{"compound": "Zn2SbI", "space_group": "P3m1", "system": "on the lattice of Zn2AsI", "method": "r²SCANh", "computed E_g [eV]": 0.20}
{"compound": "ScN", "space_group": "P6_3/mmc", "system": "-1.5% (0001) biaxial strain", "method": "LDA", "remark": "doubtful: the gap is so narrow that the bands may be inverted", "CBM effective mass [m_e]": 0.30}
{"compound": "MgHF", "space_group": "F-43m", "method": "PBEsol", "lowest zone-center optical phonon frequency (negative if imaginary) [cm-1]": 278.1, "average high-frequency dielectric constant": 2.930, "static refractive index n(0) averaged over directions": 1.712, "optical anisotropy Δn (n_e − n_o)": 0.000}
{"compound": "In4GaP3As2", "space_group": "R3m", "system": "-2.4% (0001) biaxial strain", "method": "PBEsol", "energy relative to the unstrained structure [meV/atom]": 12.86, "mean biaxial stress (tension positive) [GPa]": -3.397}
{"compound": "AuAg", "space_group": "P-6m2", "method": "PBEsol", "remark": "doubtful", "mean Fermi velocity ⟨v_F⟩ [10⁵ m/s]": 12.47}
{"compound": "PbSnO3", "space_group": "Amm2", "method": "RPBE", "remark": "doubtful: it includes the strain energy of another functional's geometry", "formation energy per atom [eV/atom]": -1.20}
{"compound": "ZnHgSeTe", "space_group": "P3m1", "method": "PBEsol", "single-crystal elastic constant C44 [GPa]": 15.09, "Poisson's ratio ν_H in the Hill approximation": 0.340, "v_L (polycrystal) [km s⁻¹]": 3.291, "transverse wave speed c_T in a polycrystalline solid [km s⁻¹]": 1.619, "Debye temperature from elastic constants [K]": 177.4}
{"compound": "Co4NiSi10", "space_group": "Immm", "system": "+0.8% (001) biaxial strain", "method": "PBEsol", "D(E) averaged from about 0.4 eV below to about 0.4 eV above E_F [states/eV per atom]": 0.299, "energy relative to the unstrained structure [meV/atom]": 1.360, "mean biaxial stress (tension positive) [GPa]": 2.285}
{"compound": "Ga6NP5", "space_group": "C222", "system": "+1.2% (001) biaxial strain", "method": "PET-OMat-S (machine-learned potential)", "energy relative to the unstrained structure [meV/atom]": 2.294, "mean biaxial stress (tension positive) [GPa]": 1.604}
{"compound": "TaReS3Te", "space_group": "P3m1", "method": "PBE+D3(BJ)", "D(E) averaged from about 0.2 eV below to about 0.2 eV above E_F [states/eV per atom]": 0.950}
{"compound": "CaPbTi2O6", "space_group": "Amm2", "method": "PBEsol+U", "remark": "doubtful: it relaxed to a cell whose proportions differ from the given one's by over 8%", "V/N [Å^3/atom]": 12.3}
{"compound": "1T-HfSe2", "space_group": "P-3m1", "system": "-1.5% (0001) biaxial strain", "method": "LDA", "lowest zone-center optical phonon frequency (negative if imaginary) [cm-1]": 99.14}
{"compound": "ZnHgS2", "space_group": "P3m1", "method": "PBEsol", "formation energy per atom [eV/atom]": -0.46}
{"compound": "L10 NiFe", "space_group": "P4/mmm", "system": "+1% uniaxial strain along [100], other dimensions held", "method": "LDA", "D(E) averaged from about 0.2 eV below to about 0.2 eV above E_F [states/eV per atom]": 0.668, "mean Fermi velocity ⟨v_F⟩ [10⁵ m/s]": 4.328, "electron spin polarization in an energy window around E_F [%]": -46.15, "highest spin moment of any atom [μB]": 2.591, "measured": "unstrained NiFe (alloy, Fm-3m): ordered moment = 2.6 μB (for Fe, neutron diffuse scattering)"}
{"compound": "Ti2NbN3", "space_group": "I4/mmm", "method": "PET-MAD-S 1.6 (machine-learned potential)", "V/N [Å^3/atom]": 10.0}
{"compound": "Cd2Nb", "space_group": "Fddd", "method": "PET-OMat-S (machine-learned potential)", "formation energy per atom [eV/atom]": 0.37}
{"compound": "MgPbF6", "space_group": "P4/mmm", "system": "at 1.5 GPa", "method": "PBE", "D(E) averaged from about 0.2 eV below to about 0.2 eV above E_F [states/eV per atom]": 0.323}
{"compound": "CdSe", "system": "ultrathin sheet", "method": "optB88-vdW", "remark": "doubtful", "CBM depth below vacuum [eV]": 4.99}
{"compound": "TiSi", "space_group": "Cmmm", "system": "+1.2% biaxial strain in the (100) plane", "method": "PBE", "lowest zone-center optical phonon frequency (negative if imaginary) [cm-1]": 96.20}
{"compound": "1T-SnS2", "system": "uniaxial [1-100] strain of -1.2%", "method": "r2SCAN", "computed minimum direct band gap [eV]": 2.217, "measured": "unstrained SnS2 (CdI2 type, P-3m1): smallest direct gap = 2.88 eV (single crystal, forbidden direct transitions, optical absorption)"}
{"compound": "Sn2Ge2SeSTe2", "space_group": "Pm", "system": "+1.5% biaxial strain in the (001) plane", "method": "r²SCAN+rVV10", "computed minimum direct band gap [eV]": 0.416}
{"compound": "LiHTa2O6", "space_group": "R3", "system": "at 20 GPa", "method": "optB88-vdW", "computed minimum direct band gap [eV]": 3.668}
{"compound": "theophrastite (H2NiO2)", "system": "initial space group C2/m", "method": "r²SCAN+rVV10", "V/N [Å^3/atom]": 7.4, "measured": "volume = 7.80 Å³/atom (293 K, diffraction)"}
{"compound": "Pd2SeTe", "space_group": "P-6m2", "system": "+1% (11-20) biaxial strain", "method": "PET-OMAD-S (machine-learned potential)", "V/N [Å^3/atom]": 19.6}
{"compound": "SiGe", "space_group": "P-6m2", "method": "PET-MAD-S 1.6 (machine-learned potential)", "V/N [Å^3/atom]": 21.5}
{"compound": "TiV2NbO8", "space_group": "C2/m", "system": "ε_biax = +2.4% in the (010) plane, all other strains zero", "method": "PBE", "D(E) averaged from about 0.4 eV below to about 0.4 eV above E_F [states/eV per atom]": 0.466, "electron spin polarization in an energy window around E_F [%]": 91.97, "highest spin moment of any atom [μB]": 1.376, "energy relative to the unstrained structure [meV/atom]": 14.70, "mean biaxial stress (tension positive) [GPa]": 9.036}
{"compound": "MoW3", "space_group": "Fm-3m", "system": "fixed Nb3Mo cell", "method": "LDA (VWN)", "D(E) averaged from about 0.2 eV below to about 0.2 eV above E_F [states/eV per atom]": 0.569}
{"compound": "FeScO2Cl2", "system": "ultrathin sheet", "method": "HSEsol", "remark": "not the ground state", "highest spin moment of any atom [μB]": 4.188}
{"compound": "Hf2GeSn", "space_group": "R3m", "method": "PET-OMat-S (machine-learned potential)", "remark": "without LO-TO splitting", "highest optical phonon frequency at Γ [cm-1]": 243}
{"compound": "Pb3ZrTi2O9", "space_group": "P-3m1", "method": "HSE06", "computed E_g [eV]": 3.35}
{"compound": "rock salt BaTe", "system": "uniaxial [001] strain of -1.2%", "method": "PBE", "computed minimum direct band gap [eV]": 1.941}
{"compound": "LiTi3S6", "space_group": "P-3m1", "system": "ε_biax = +3% in the (0001) plane, all other strains zero", "method": "r2SCAN", "computed E_g [eV]": 0.00}